Crystal  Space group  System  Theory  Remark  Result  experiment
Ru2GeSn  P4/mmm  -  HSE06 hybrid DFT  -  volume per atom 14.8 Å3/atom  -
wolframite-type InVO4  P2/c  -0.75% biaxial strain in the (100) plane  r2SCAN meta-GGA  -  strain energy Es 1.003 meV per atom; average in-plane stress (tensile positive) -1.960 GPa  -
AlB2 (aluminum boride)  P6/mmm  -  PET-OMAD-S (machine-learned potential)  -  elastic stiffness constant C44 26.81 GPa; ν_VRH 0.262  -
Ga4Te3Se  P3m1  +1.5% shear strain between [0001] and [11-20]  MACE-MPA-0+D3(BJ) (machine-learned potential)  -  strain energy Es 0.282 meV per atom; shear stress τ 0.210 GPa  -
CsYIn2I4Br2  P1  +2% uniaxial strain along [001], other dimensions held  DFT (PBEsol)  -  wavenumber of the lowest-lying optical phonon at the Brillouin zone centre (negative if imaginary) 24.45 cm^-1; direction-averaged optical dielectric constant 4.350; direction-averaged n(0) 2.086  -
4H-ZnS  -  at 2.5 GPa  DD-RSH-CAM  -  calculated smallest valence-to-conduction band gap at the same k-point 4.072 eV  ZnS (4H, P63mc) at ambient pressure: band gap 3.85 eV
Na2Ni3 intermetallic  C2/m  -  HISS  -  calculated band gap 0.00 eV  -
HgZnS2 (mercury zinc sulfide)  I-42d  -  DFT (PBEsol)  -  E_f -0.51 eV atom⁻¹  -
SnGe3O4  P1  +0.75% biaxial strain in the (001) plane  r2SCAN+rVV10  -  calculated band gap 1.96 eV  -
Be2Cd2SeTe3  Fmm2  -  DFT (PBEsol)  without LO-TO splitting  ω_max(Γ) 461 cm^-1  -
two-layer pseudowollastonite (CaSiO3)  C2/c  -1.2% uniaxial strain along [001]  r2SCAN meta-GGA  -  εs 9.1  unstrained CaSiO3 (α, C2/c): static permittivity 6.82 (ceramic, at microwave frequency)
LaSc2Ga2 intermetallic  I4/mmm  -  AM05  without LO-TO splitting  ω_max(Γ) 234 cm^-1  -
Mg4Rh3Cu intermetallic  R-3m  -  optB88-vdW  -  E_f -0.47 eV atom⁻¹  -
CoPtSi4  R-3m  -  HSEsol+SOC  -  average DOS within approximately ±0.2 eV of the Fermi level 0.146 states/eV per atom  -
NaSr2InI2Br4  P1  -  r2SCAN meta-GGA  -  wavenumber of the lowest-lying optical phonon at the Brillouin zone centre (negative if imaginary) 25.67 cm^-1; direction-averaged optical dielectric constant 3.251; direction-averaged n(0) 1.803  -
ZrPtGeSi  Pmn21  -  DFT (PBEsol)  -  E_f -0.69 eV atom⁻¹  -
Al3PAsSb  P3m1  -  mTASK  -  conduction-band effective mass 0.32 m_e  -
MgHg3S2Te2  Pm  -  r2SCAN meta-GGA  -  volume per atom 29.9 Å3/atom  -
Ca2Pt3Ag  R-3m  on the lattice of Ca2Pt3Cu  mBEEF  -  calculated band gap 0.00 eV  -
TiMnTe4 (titanium manganese telluride)  P-3m1  at 1.5 GPa  r2SCAN+rVV10  -  wavenumber of the lowest-lying optical phonon at the Brillouin zone centre (negative if imaginary) 27.46 cm^-1  -
WGeO4  I4_1md  -  PET-OMAD-S (machine-learned potential)  doubtful: the cell and its end members may not have kept one structure  mixing enthalpy with respect to P42/mnm GeO2 and P42/mnm WO2 109.8 meV per atom  -
TaNbPd2 intermetallic  P4/mmm  -  DFT-LDA  -  average DOS within approximately ±0.2 eV of the Fermi level 0.781 states/eV per atom  -
MgSc3O (magnesium scandium oxide)  Pm-3m  +3% shear strain between [110] and [001]  HSE06 hybrid DFT  -  calculated band gap 0.00 eV  -
Ta2RuAl3  R-3m  -  DFT (PBEsol)  -  volume per atom 15.1 Å3/atom  -
Ti7Ge (titanium germanide)  Pm-3  -  rVV10  -  average DOS within approximately ±0.2 eV of the Fermi level 1.715 states/eV per atom  -
CsRb3Sr2Ca2As4  Fmm2  -  r2SCAN meta-GGA  -  conduction-band effective mass 0.25 m_e  -
wurtzite AlAs  P63mc  +1.2% uniaxial strain along [0001]  AM05  -  volume per atom 23.2 Å3/atom  unstrained AlAs (F-43m): volume 22.67 Å³/atom (diffraction)
K2HgBr2Cl2  C2/m  -  r2SCAN meta-GGA  -  volume per atom 31.7 Å3/atom  -
LaPtZn intermetallic  P6_3/mmc  -  DFT (PBEsol)  -  wavenumber of the lowest-lying optical phonon at the Brillouin zone centre (negative if imaginary) 62.04 cm^-1  -
InAl4SbAs4  Imm2  -  r2SCAN meta-GGA  -  E_f -0.49 eV atom⁻¹  -
K2Rb2SeTe  R3m  -  DFT-LDA  -  conduction-band effective mass 0.28 m_e  -
Ga3PAsSb  Imm2  -  DFT (PBEsol)  -  volume per atom 23.6 Å3/atom  -